DFT results

SnPb2O4 [P1, no. 1] (biaxial ε∥ = +3%, (001) plane) was studied in PBE0, where its calculated energy gap equals 3.39 eV. Within HSE12, SrPd2SiAs [I4mm, no. 107] (using the SrPd2SiP cell parameters) is found to have a calculated energy gap of 0.00 eV. Sr2BiSbO6 [R-3, no. 148] was studied in HISS, where its calculated minimum direct energy gap equals 4.890 eV. Sc4PAs3 [Cmmm] (+1.5% uniaxial strain along [010]) was studied in PET-OMat-S (machine-learned potential), where its frequency of the lowest Γ-point optical mode (negative values denote imaginary frequencies) equals 110.0 cm-1. TaZrSi4 [Cm, no. 8] was studied in MS2, where its DOS within ~0.2 eV of EF equals 0.451 states/eV per atom. Within PBEsol+D3, In2GaAlAs4 [R3m, no. 160] is found to have an E_form of -0.28 eV/atom. Gd2CoIr5Pt4 [Immm, no. 71] was studied in MACE-MPA-0 (machine-learned potential), where its atomic volume equals 17.6 Å³ per atom. Within r2SCAN meta-GGA, Zr6PtPd [Pm-3, no. 200] (remark: doubtful) is found to have a resistivity ρ at 300 K of 90.7 micro-ohm cm. Within WC, AuAg2Zn [I-4m2, no. 119] (using the AuCu2Zn cell parameters) is found to have a calculated energy gap of 0.00 eV. Within MACE-MPA-0 (machine-learned potential), Pd2P4S11O [P2, no. 3] is found to have an E_form of -0.31 eV/atom. Within DFT (PBEsol), Mg2ZrTiO6 [C2/m] (remark: doubtful) is found to have an electron effective mass of 0.91 m_0. HZO [I41/a, no. 88] was studied in DFT (PBEsol), where its isotropic average of the lattice thermal conductivity tensor at 300 K equals 3.788 W/m·K, its phonon thermal conductivity κph in the plane normal to c at 300 K equals 4.055 W/m·K, its phonon thermal conductivity along the c-axis at 300 K equals 3.255 W/m·K and its average κL at 300 K (isotopically pure) equals 3.793 W/m·K. Sr2HfSe4 [Pbam, no. 55] was studied in DFT (PBEsol), where its bulk modulus equals 48 GPa. Within DFT (PBEsol), Nb2IrCo3 [R-3m, no. 166] (using the Zr2IrCo3 cell parameters) is found to have a DOS within ~0.2 eV of EF of 1.586 states/eV per atom, a DOS spin polarization near EF of -12.75 % and a largest local spin magnetic moment μ_spin of 0.611 Bohr magnetons. Ta2NbRh [P4/mmm, no. 123] was studied in PET-OMat-S (machine-learned potential), where its atomic volume equals 17.1 Å³ per atom. Al3NP2 [P3m1, no. 156] was studied in r2SCAN meta-GGA, where its electron effective mass equals 0.21 m_0. Within PET-OMat-S (machine-learned potential), BaSrCa2Cu [P4/mmm, no. 123] is found to have a polycrystalline shear modulus in the Voigt-Reuss-Hill approximation of 8.16 GPa, a Hill-averaged Young's modulus of 20.80 GPa, a single-crystal elastic constant C11 of 26.61 GPa, a single-crystal elastic constant C12 of 11.79 GPa, a single-crystal elastic constant C13 of 8.77 GPa and a single-crystal elastic constant C33 of 26.39 GPa. When KAuC2 (P4/mmm) is measured, the highest zone-centre phonon is 1997 cm⁻¹ (powder, Raman). KAuC2 [P42/mmc] was studied in DFT (PBEsol) (remark: without LO-TO splitting), where its top zone-centre optical mode equals 2007 cm-1. copper germanium sulfide [Imm2, no. 44] (ε_[010] = -1.5%, uniaxial) was studied in MACE-MPA-0 (machine-learned potential), where its atomic volume equals 18.6 Å³ per atom. Within LDA+U, Gd3As2Bi [P-3m1, no. 164] is found to have a net spin moment of 3.52 μB per atom. SrCaAu2Zn [Imm2] was studied in r2SCAN+rVV10, where its DOS within ~0.2 eV of EF equals 0.425 states/eV per atom. Within HSE06 hybrid DFT, AuGaSe2 [P-4m2, no. 115] is found to have a calculated energy gap of 0.00 eV. HfNb3 [P4/mmm] was studied in PET-OMAD-S (machine-learned potential), where its bulk modulus equals 129 GPa. YLuO3 [Pnma, no. 62] (under biaxial strain of +4.5% in the (001) plane, other dimensions fixed) was studied in HSE06 hybrid DFT, where its calculated energy gap equals 5.54 eV. Measurements on In (I4/mmm) find a volume of 26.02 Å³/atom (diffraction). Within r2SCAN+SOC, body-centered tetragonal indium is found to have an atomic volume of 26.2 Å³ per atom. Within HSE06 hybrid DFT, tetragonal lead titanate is found to have a calculated energy gap of 2.98 eV. V4GaAlN2 [P-6m2, no. 187] was studied in DFT (PBEsol), where its DOS within ~0.2 eV of EF equals 0.739 states/eV per atom, its polycrystalline shear modulus in the Voigt-Reuss-Hill approximation equals 125.5 GPa, its Hill-averaged Young's modulus equals 308.1 GPa, its single-crystal elastic constant C11 equals 328.9 GPa, its single-crystal elastic constant C12 equals 66.37 GPa and its single-crystal elastic constant C13 equals 144.0 GPa. Within DFT (PBEsol), BaAl2H2 [P-3m1, no. 164] is found to have an E_form of -0.38 eV/atom. RbKMgGeO4 [I-4] was studied in BLYP, where its direction-averaged optical dielectric constant equals 2.768, its polarization-averaged long-wavelength refractive index equals 1.664 and its double refraction (ne − no) equals -0.013. Within PBEsol+D3(BJ), CdGe2 [R-3m, no. 166] is found to have a DOS within ~0.4 eV of EF of 0.325 states/eV per atom. Within PET-MAD-S 1.6 (machine-learned potential), InAl5AsSb5 [P3m1, no. 156] (biaxial ε∥ = +3%, (11-20) plane) is found to have a frequency of the lowest Γ-point optical mode (negative values denote imaginary frequencies) of 31.34 cm-1. Within EAM (force field), Ti3WPd2 [Cmmm, no. 65] (pressurized to 1.5 GPa) (remark: doubtful: it relaxed to a cell whose proportions differ from the given one's by over 8%) is found to have an atomic volume of 16.7 Å³ per atom.